Calculated properties

Within PET-OMAD-S (machine-learned potential), LuMg (R-3m) is found to have a second-order elastic constant C44 of 20.94 GPa, a Poisson's ratio (Hill) of 0.286, a polycrystalline longitudinal sound velocity of 3.420 km s⁻¹, a polycrystalline shear wave velocity of 1.871 km s⁻¹ and a Debye temperature from elastic constants of 213.6 K. Within PET-OMAD-S (machine-learned potential), Ta3TiC4 (P4/mmm) is found to have a second-order elastic constant C44 of 123.8 GPa, a Poisson's ratio (Hill) of 0.261, a polycrystalline longitudinal sound velocity of 6.467 km s⁻¹, a polycrystalline shear wave velocity of 3.676 km s⁻¹ and a Debye temperature from elastic constants of 552.0 K. Within DFT (LDA), Se₂Sn₃Te (P-3m1) is found to have a second-order elastic constant C44 of 53.38 GPa, a Poisson's ratio (Hill) of 0.267, a polycrystalline longitudinal sound velocity of 3.874 km s⁻¹, a polycrystalline shear wave velocity of 2.185 km s⁻¹ and a Debye temperature from elastic constants of 241.1 K. AgGaTe2 (I-42d) was studied in PET-OMAD-S (machine-learned potential), where its second-order elastic constant C44 equals 23.30 GPa, its highest Γ-point phonon frequency of the simulation cell equals 198.9 cm-1, its Poisson's ratio (Hill) equals 0.333, its polycrystalline longitudinal sound velocity equals 3.398 km s⁻¹, its polycrystalline shear wave velocity equals 1.701 km s⁻¹ and its Debye temperature from elastic constants equals 182.8 K. In experiments on it, the longitudinal speed of sound is 2.99 km/s and the Debye temperature is 182 K (calorimetric, low-temperature heat capacity). Pt (platinum) (Fm-3m) (at 5 GPa) was studied in DFT (PBEsol), where its second-order elastic constant C44 equals 89.50 GPa, its Poisson's ratio (Hill) equals 0.391, its polycrystalline longitudinal sound velocity equals 4.355 km s⁻¹, its polycrystalline shear wave velocity equals 1.842 km s⁻¹ and its Debye temperature from elastic constants equals 252.7 K. Experimentally, Pt (Fm-3m) at ambient pressure has a C44 of 76.5 GPa (single crystal, 300 K), a Poisson's ratio of 0.39 (298 K, annealed), a longitudinal speed of sound of 4152 m/s (polycrystal), a transverse speed of sound of 1.67 km/s (298 K) and a Debye temperature of 225 K (average value). Within DFT (PBEsol), lime (CaO) (at 8 GPa) is found to have a second-order elastic constant C44 of 77.56 GPa, a Poisson's ratio (Hill) of 0.246, a polycrystalline longitudinal sound velocity of 8.632 km s⁻¹, a polycrystalline shear wave velocity of 5.009 km s⁻¹ and a Debye temperature from elastic constants of 708.2 K. Experiment gives CaO (Fm-3m) at ambient pressure a transverse speed of sound of 4.905 km/s (300 K, isotropic average from elastic moduli) and a Debye temperature of 680 K. Experiment gives CaO (NaCl type, Fm-3m) at ambient pressure a C44 of 81 GPa (single crystal, 298 K). Experiment gives CaO (rock salt, Fm-3m) at ambient pressure a Poisson's ratio of 0.218 (single crystal, 298 K, Hill average from single-crystal constants, ultrasonic pulse) and a longitudinal speed of sound of 8.15 km/s (polycrystal). Within DFT (PBEsol), TiS₂ (titanium disulphide) (I4₁/amd) is found to have a second-order elastic constant C44 of 36.45 GPa, a Poisson's ratio (Hill) of 0.191, a polycrystalline longitudinal sound velocity of 6.003 km s⁻¹, a polycrystalline shear wave velocity of 3.709 km s⁻¹ and a Debye temperature from elastic constants of 458.1 K. Experimentally, TiS2 (P-3m1) has a Debye temperature of 234 K (calorimetric, from T^3 term below 7 K, low-temperature heat capacity). Within MACE-MPA-0 (machine-learned potential), CoAgAl3 (P3m1) is found to have a second-order elastic constant C44 of 64.07 GPa, a Poisson's ratio (Hill) of 0.277, a polycrystalline longitudinal sound velocity of 6.241 km s⁻¹, a polycrystalline shear wave velocity of 3.466 km s⁻¹ and a Debye temperature from elastic constants of 461.2 K. Within DFT (PBEsol), AuLi₂Sn (F-43m) is found to have a second-order elastic constant C44 of 53.36 GPa and a Poisson's ratio (Hill) of 0.311. Within DFT (PBEsol), NaN3 (R-3m) is found to have a second-order elastic constant C44 of -0.49 GPa. Within DFT (PBEsol), rutile-type silicon(IV) oxide is found to have a second-order elastic constant C44 of 240.5 GPa, a highest Γ-point phonon frequency of the simulation cell of 926.0 cm-1, a Poisson's ratio (Hill) of 0.210, a polycrystalline longitudinal sound velocity of 11.67 km s⁻¹, a polycrystalline shear wave velocity of 7.070 km s⁻¹ and a Debye temperature from elastic constants of 1170 K. Measurements on SiO2 (P42/mnm) find a C44 of 252 GPa (stishovite (rutile structure), 298 K), a Poisson's ratio of 0.217 (stishovite), a longitudinal speed of sound of 11.9 km/s (stishovite), a transverse speed of sound of 7.174 km/s (polycrystal, ultrasonic) and a Debye temperature of 1217 K (stishovite, from elastic constants, from room-temperature mean sound velocity). Within PET-OMAD-S (machine-learned potential), BGaP₂ (R3m) is found to have a second-order elastic constant C44 of 60.01 GPa, a Poisson's ratio (Hill) of 0.248, a hardness (Vickers, empirical estimate) of 9.950 GPa, a polycrystalline longitudinal sound velocity of 7.191 km s⁻¹, a polycrystalline shear wave velocity of 4.162 km s⁻¹ and a Debye temperature from elastic constants of 551.0 K.